Li₂PtH₄ (space group I4/mmm) was studied in MACE-MPA-0 (machine-learned potential), where its E_form equals -0.5 eV atom⁻¹.
AgAlSn (space group I4mm) was studied in DFT-PBE (remark: doubtful: it includes the strain energy of another functional's geometry), where its E_form equals 0.1 eV atom⁻¹.
Within DFT (r2SCAN), cubic lead titanate (space group Pm-3m) (remark: doubtful: it includes the strain energy of another functional's geometry) is found to have an E_form of -2.6 eV atom⁻¹. Experiment gives PbTiO3 (P4mm) a formation enthalpy of -1191 kJ/mol (single crystal, 298 K, Knudsen effusion mass spectrometry with DSC heat capacities).
Within DFT-PBE, SrCr₂Sn₃ (space group P2₁2₁2) is found to have an E_form of 0.2 eV atom⁻¹.
Within r2SCAN+rVV10, Cd3Bi2S2Cl8 (space group C2/m) is found to have an E_form of -1.1 eV atom⁻¹.
Within DFT-PBEsol, TaSi₂C₃ (space group Cm) is found to have an E_form of 0.5 eV atom⁻¹.
Within RPBE, CdSc2O4 (space group Fd-3m) is found to have an E_form of -2.7 eV atom⁻¹.
TiCu2Al (space group P4mm) was studied in DFT-PBE, where its E_form equals -0.2 eV atom⁻¹.
GaBSb₂ (space group P3m1) was studied in DFT (r2SCAN) (remark: doubtful: it includes the strain energy of another functional's geometry), where its E_form equals 0.2 eV atom⁻¹.
BaAuTeF (space group P4/nmm) was studied in PET-MAD-S 1.6+D3(BJ) (machine-learned potential), where its E_form equals -2.1 eV atom⁻¹.
Within r2SCAN+rVV10, copper antimony diselenide (CuSbSe₂) (space group P4mm) (remark: doubtful: it includes the strain energy of another functional's geometry) is found to have an E_form of -0.1 eV atom⁻¹. Measurements on CuSbSe2 (Pnma) find a formation enthalpy of -98.5 kJ/mol (298 K, EMF).
TiNb₂N₃ (space group P-3m1) was studied in DFT-PBEsol (remark: doubtful: it includes the strain energy of another functional's geometry), where its E_form equals -1.5 eV atom⁻¹.
Within MACE-MPA-0 (machine-learned potential), Co2Pt3PdSi3 (space group Amm2) (remark: doubtful: it relaxed to a cell whose proportions differ from the given one's by over 8%) is found to have an E_form of -0.5 eV atom⁻¹.
WSeTe (space group R3m) was studied in rev-vdW-DF2, where its E_form equals -0.3 eV atom⁻¹.
Within DFT (r2SCAN), In5Al2P5Sb2 (space group R3m) is found to have an E_form of -0.3 eV atom⁻¹.
Hf₂VN₃ (space group I4/mmm) was studied in PET-OMat-S (machine-learned potential), where its E_form equals -1.6 eV atom⁻¹.